We ran B3LYP on Ba6SbB3S12 (space group P21/c) (remark: it relaxed far from the starting structure) and found that its calculated band gap is 3.93 eV.
When melilite-type strontium magnesium disilicate is calculated with PBE0, the calculated least direct gap is 7.35 eV.
When monoclinic lithium carbonate is calculated with LAK, the energy of formation is -2.05 eV/atom. In experiments on it, the formation enthalpy is -1200 kJ/mol (thermochemical compilation).
When Zr2SnC MAX phase (space group P63/mmc) is calculated with vdW-DF3-opt2, the lattice constant a is 3.364 Å and the lattice constant c is 14.569 Å. In experiments on it, a = 3.358, c = 14.57 Å (211 MAX phase).
We ran PBE0 on chalcopyrite CdSiAs2 (space group I-42d) and found that its lattice constant a is 5.913 Å and its lattice constant c is 10.948 Å. When it is measured, a = 5.884, c = 10.882 Å (chalcopyrite, 298 K).
We ran r2SCANh on 1T-zirconium disulfide and found that its energy of formation is -1.84 eV/atom. When ZrS2 (P-3m1) is measured, the formation enthalpy is -135.3 kcal/mol (298 K).
When cadmium silicon phosphide chalcopyrite is calculated with revPBE, the bulk modulus is 70 GPa. As measured, CdSiP2 (I-42d) has a bulk modulus of 97 GPa (chalcopyrite).
We ran r2SCAN0 on Cs2Hg3S4 (space group Ibam) and found that its lattice constant a is 6.316 Å, its lattice constant b is 11.691 Å and its lattice constant c is 14.536 Å. Experiment gives Cs2Hg3S4 (Ibam) a = 6.278, b = 11.601, c = 14.431 Å (293 K, diffraction, on the paper's own axes).
When BaZnF4 (space group Cmc21) is calculated with RPBE, the volume is 16.6 Å³/atom. Experiment gives it a volume of 14.72 Å³/atom (113 K, diffraction).
When CdI2-type magnesium iodide is calculated with OFR2, the volume is 34.1 Å³/atom. Experiment gives it a volume of 34.18 Å³/atom (150 K, diffraction).
When barium pentatitanate (BaTi5O11) (space group P21/c) is calculated with revPBE+D3, the volume is 11.8 Å³/atom. As measured, it has a volume of 11.77 Å³/atom (diffraction).
We ran DFT-PBEsol on L21 Ru2VGe and found that its energy of formation is -0.37 eV/atom.
We ran PBE+D3 on cementite (iron carbide) (space group Pnma) and found that its net moment is 1.32 μB/atom. In experiments on it, the saturation moment per atom is 1.2 μB (cementite, 291 K, average per Fe atom at 18 C).
When rock-salt vanadium monoxide is calculated with r2SCAN+rVV10, the energy of formation is -2.28 eV/atom. Experiment gives it a formation enthalpy of -100 kcal/mol (298 K).
We ran BLYP on rock-salt silver chloride (space group Fm-3m) and found that its volume is 23.9 Å³/atom. When AgCl (Fm-3m) is measured, the volume is 21.33 Å³/atom (diffraction).
We ran AM05 on neodymium ditelluride (NdTe2) (space group P4/nmm) and found that its volume is 29.7 Å³/atom. Measurements on NdTe2 (P4/nmm) find a volume of 29.30 Å³/atom (diffraction).
We ran MS2 on NaAsS2 (space group P21/c) and found that its volume is 23.4 Å³/atom. Measurements on NaAsS2 (P21/c) find a volume of 23.13 Å³/atom (diffraction).
We ran MS2 on cubic Laves phase HfMo2 and found that its net moment is 0.00 μB/atom.
We ran r2SCAN+D3 on LiH (space group Fm-3m) and found that its bulk modulus is 38 GPa. Experiment gives it a bulk modulus of 32 GPa (polycrystal, 298 K, 7Li isotope, Voigt average of single-crystal constants, ultrasound).
When potassium triniobate (KNb3O8) (space group Cmcm) is calculated with DFT (LDA), the highest phonon at Γ with LO-TO splitting is 1000 cm⁻¹.
We ran rev-vdW-DF2 on β-AgI (space group P63mc) and found that its volume is 35.0 Å³/atom. In the lab, it shows a volume of 34.03 Å³/atom (diffraction).
We ran MS2 on spinel CdCr2O4 (space group Fd-3m) (remark: in its own antiferromagnetic order) and found that its net moment is 0.00 μB/atom.
We ran PBEsol, Reuss's bound at 300 K, on the crystal relaxed again in that on barium magnesium fluoride (BaMgF4) (space group Cmc21) and found that its bulk modulus is 55 GPa. When it is measured, the bulk modulus is 60.65 GPa (orthorhombic, 293 K, adiabatic, Hill average of single-crystal constants, ultrasonic pulse).
When Ba2GdInTe5 (space group Cmc21) is calculated with BLYP, the volume is 40.8 Å³/atom. In experiments on it, the volume is 35.32 Å³/atom (153 K, diffraction).
We ran BEEF-vdW on Na3MoO4Cl (space group P4/nmm) and found that its volume is 17.4 Å³/atom. As measured, it has a volume of 16.66 Å³/atom (296 K, diffraction).
When B2 ScPd is calculated with DFT-r2SCAN, the cohesive energy is 4.97 eV per atom.
When Hg3AsS4Cl (space group P63mc) is calculated with DFT-PBEsol, the energy of formation is -0.28 eV/atom.
We ran vdW-DF2 on perovskite barium zirconium sulfide and found that its energy of formation is -2.06 eV/atom.
We ran DFT-HSE06 on wurtzite cadmium sulfide and found that its electronic permittivity is 5.09. Experimentally, it has an electronic permittivity of 5.32.
When lithium gadolinium fluoride (LiGdF4) (space group I41/a) (using the r²SCAN-relaxed structure) is calculated with r2SCAN with independent particles and HSE06's gap, at 589 nm, the refractive index is 1.48 and the birefringence is 0.0138.
When MnAl2O4 spinel (space group Fd-3m) is calculated with B3LYP, the calculated least direct gap is 4.88 eV.
We ran BLYP on dolerophanite (copper oxysulfate) and found that its lattice constant a is 9.649 Å, its lattice constant b is 6.548 Å, its lattice constant c is 8.082 Å and its cell angle β is 124.59 degrees. Experiment gives Cu2O(SO4) (C2/m) a = 9.37, b = 6.319, c = 7.639 Å (on the paper's own axes).